Calculated properties

PBEsol run on (010)-oriented ordered Sn0.5Ge0.5O2 surface (P2_1/c), d_slab = 9.3 Å finished: valence band maximum below the vacuum level = 8.09 eV
PBEsol run on (11-20)-oriented ordered Na0.75Li0.25S surface (P-6m2), d_slab = 6.5 Å finished: valence band maximum below the vacuum level = 4.17 eV
WC run on Rh2O3 (R-3c), (0001) surface, 9.3 Å film finished: valence band maximum below the vacuum level = 4.99 eV
PBEsol+D3(BJ) run on SnO2 (stannic oxide) (I4/m), (100)-oriented surface, d_slab = 5.3 Å finished: valence band maximum below the vacuum level = 6.81 eV [expt.: SnO2 (P42/mnm): ionisation energy = 8.6 eV]
PBE run on (110)-oriented α-lithia surface, d_slab = 13.1 Å finished: valence band maximum below the vacuum level = 4.88 eV
HSE06@PBE run on yellow thallous iodide, two-dimensional structure, 4-layer finished: valence band maximum below the vacuum level = 5.46 eV [expt.: TlI (Cmcm): ionisation energy = 5.6 eV (photoelectric emission)]
PBE+D3(BJ) run on ordered BiSbTe0.5Se2.5, two-dimensional structure (remark: doubtful) finished: valence band maximum below the vacuum level = 5.82 eV
PBE0@PBE run on (11-20)-oriented hexagonal lanthanum oxysulphide surface, d_slab = 6.1 Å finished: valence band maximum below the vacuum level = 5.09 eV
HSE06@PBE run on (110)-oriented zinc-blende ZnSe surface (F-43m), d_slab = 8.0 Å finished: valence band maximum below the vacuum level = 6.37 eV [expt.: ionisation energy = 6.82 eV ((110) face, photothreshold)]
BLYP+D3(BJ) run on (010)-oriented CuTe2Br surface (P2_1/c), d_slab = 9.6 Å finished: valence band maximum below the vacuum level = 5.14 eV
PBE0@PBE run on (110)-oriented B1 magnesia surface, d_slab = 12.0 Å finished: valence band maximum below the vacuum level = 6.38 eV [expt.: MgO (Fm-3m): ionisation energy = 6.7 eV (MIES)]
PBE run on (11-20)-oriented InYAl2N4 surface (P3m1), d_slab = 6.8 Å finished: valence band maximum below the vacuum level = 4.45 eV
vdW-DF-cx run on romarchite (stannous oxide), two-dimensional structure, 1-layer finished: valence band maximum below the vacuum level = 5.18 eV [expt.: SnO (P4/nmm): ionisation energy = 4.65 eV (film, p-type, measured in air, photoelectron spectroscopy in air)]
PBE0@PBE run on (10-10)-oriented wurtzite gallium(III) nitride surface (P6_3mc), d_slab = 11.2 Å finished: valence band maximum below the vacuum level = 6.89 eV [expt.: GaN (P63mc): ionisation energy = 7.5 eV (p-type; sum of electron affinity and band gap)]
PBE0@PBE run on CuPt-ordered In2PAs (R3m), (11-20) surface, 4.2 Å film finished: valence band maximum below the vacuum level = 5.94 eV
LAK run on (110)-oriented zinc-blende Si0.5Sn0.5 surface, 8.5 Å layer with hydrogen surface passivation finished: valence band maximum below the vacuum level = 4.81 eV
PBE run on (010)-oriented Sn2GeSeTe2 surface (P2_1/m), d_slab = 8.7 Å finished: valence band maximum below the vacuum level = 4.58 eV
PBE+D3(BJ) run on BiBr3 (P-31m), sheet, 2 layers finished: valence band maximum below the vacuum level = 7.10 eV
PBE run on (010)-oriented Ga2InP2As surface (Imm2), d_slab = 18.0 Å finished: valence band maximum below the vacuum level = 5.00 eV
PBEsol run on (11-20)-oriented GeSiCSn surface (R3m), d_slab = 7.5 Å finished: valence band maximum below the vacuum level = 4.55 eV
PBEsol run on W2MoS6 (Cm), two-dimensional structure, 2-layer (remark: doubtful) finished: valence band maximum below the vacuum level = 5.16 eV
PBEsol run on CaPbTe2, slab model of the (11-20) surface, approx. thickness: 9 Å, orientation: {110} (parent cubic basis), substitution: S for outermost Te finished: valence band maximum below the vacuum level = 4.59 eV
PBE0@PBE run on alpha-quartz SiO2 (P3121), (0001) surface, 9.2 Å film finished: valence band maximum below the vacuum level = 10.17 eV [expt.: SiO2 (amorphous): ionisation energy = 9.4 eV]
PBE run on Al5GaSb6 (Cm), (010) surface, 19.8 Å film finished: valence band maximum below the vacuum level = 4.74 eV
revTPSS run on beta-Ge3N4 (P63/m), (0001) surface, 7.8 Å film finished: valence band maximum below the vacuum level = 5.97 eV
PBE+D3 run on ZnGa2S4 (zinc gallium sulfide), two-dimensional structure finished: valence band maximum below the vacuum level = 5.13 eV
PBEsol run on (11-20)-oriented ordered Ga0.5Al0.5P surface (P3m1), d_slab = 7.8 Å finished: valence band maximum below the vacuum level = 5.66 eV
r2SCAN run on (110)-oriented YScN2 surface (P4/mmm), d_slab = 14.2 Å finished: valence band maximum below the vacuum level = 3.34 eV
r2SCAN+D3(BJ) run on NbOI2 (niobium oxydiiodide) (C2), two-dimensional structure, 1-layer finished: valence band maximum below the vacuum level = 5.53 eV
LDA run on ordered AlSe0.5S0.5, neutral selenium vacancy defect (VSe) in a sheet, 36-site supercell (remark: doubtful) finished: valence band maximum below the vacuum level = 5.90 eV
r2SCAN+rVV10 run on 3R-tungsten disulphide (R3m), two-dimensional structure, 1-layer finished: valence band maximum below the vacuum level = 5.91 eV [expt.: WS2 (R3m): ionisation energy = 5.74 eV (film, 1 layer)]
LDA run on 2H-tin(IV) sulfide (P-3m1), two-dimensional structure, 2-layer finished: valence band maximum below the vacuum level = 6.89 eV [expt.: SnS2 (P-3m1): ionisation energy = 6.54 eV]